Calculated properties

Formula & Symmetry & Theory & Average volume per atom [Å³/atom] & measured \\
\hline
Tl4PaS4 & C2/m & r²SCAN+rVV10 & 28.1 & - \\
CH$_{5}$B$_{9}$Br$_{5}$Cs & P4/nmm & r²SCAN+rVV10 & 17.4 & volume = 17.73 Å³/atom (150 K, diffraction) \\
K$_{2}$Mn$_{2}$(P$_{2}$O$_{7}$)F$_{2}$ & Pbcn & r²SCAN+U & 13.8 & volume = 13.85 Å³/atom (diffraction) \\
Ca$_{2}$Ag$_{2}$Si & Immm & r²SCAN & 22.6 & - \\
USbS4 & C2/m & r²SCAN+rVV10 & 26.1 & - \\
Zr$_{2}$Ni$_{3}$Si & R$\bar{3}$m & r²SCAN & 13.9 & - \\
Y$_{2}$Pd$_{3}$AlSi$_{4}$ & P$\bar{4}$m2 & r²SCAN & 17.1 & - \\
LaRhN$_{3}$ & Cmmm & r²SCAN & 14.0 & - \\
C$_{4}$H$_{4}$O$_{3}$N$_{2}$ & P$\bar{1}$ & r²SCAN+rVV10 & 8.6 & volume = 9.08 Å³/atom (150 K, diffraction) \\
CrVO4-type InPO4 & Cmcm & r²SCAN & 12.2 & volume = 11.75 Å³/atom (diffraction) \\
Zr$_{12}$Co$_{6}$Sn & Im$\bar{3}$ & r²SCAN & 19.3 & - \\
LaSc4S6 & Cmcm & r²SCAN & 19.9 & - \\